1. ScGe₂SbSe₅ in P3m1, 2D sheet, 1-layer-thick film: DFT-r2SCAN (remark: doubtful: it includes the strain energy of another functional's geometry) formation energy -0.65 eV per atom
2. NaIn₂ in P6/mmm: DFT-r2SCAN density of states within about 0.2 eV of the Fermi level 0.417 states/eV per atom, mean Fermi velocity 9.176 10⁵ m/s
3. Sn3Ge3N8 in Imm2, Ga substituting for Ge (4-fold site), 1 in 6: DFT-PBEsol (remark: doubtful) substitution energy 0.31 eV
4. C in Fmmm: r2SCAN+rVV10 volume 8.8 Å³ per atom [expt.: volume = 8.74 Å³/atom (diffraction)]
5. H₆AlO₄Cl in C2/c, selenium at the chlorine position (SeCl), 1/4 substitution: MACE-MPA-0 (machine-learned potential) substitution energy 2.94 eV
6. W4Mo, (100) film, about 13 Å thick ({211} on the underlying cubic axes), with Co for the outermost W: DFT-PBEsol density of states within about 0.2 eV of the Fermi level 0.780 states/eV per atom
7. HfS₃ in P2₁/m, 2D sheet, 2 monolayers: r2SCAN+D3(BJ) electron affinity 4.75 eV
8. Ba₂CaB₂O₆ in C2/m: DFT-PBEsol shortest distance between two atoms 1.388 Å
9. (101̄0) TaMoN₂ surface in P3̄m1, 9.9-Å-thick slab: DFT (LDA) density of states within about 0.2 eV of the Fermi level 0.394 states/eV per atom
10. (001) Ba₂SnO₄ surface in I4/mmm, 6.7-Å-thick slab: HSE06@PBE ionization potential 4.83 eV
11. CaV2As2 in P-3m1: AM05 (remark: doubtful: it includes the strain energy of another functional's geometry) formation energy -0.57 eV per atom
12. TiCu, thin (112̄0)-oriented layer, approximately 8 Å thick: DFT-PBE work function 3.18 eV